* molybdenum diselenide (MoSe2) [P42/mnm]: HSE06 (remark: without LO-TO splitting) ω_max(Γ) 293 cm⁻¹; vs measured: MoSe2 (2H, P63/mmc): highest zone-centre phonon 353 cm⁻¹ (few layers, film, 2 layers, 300 K, confocal Raman)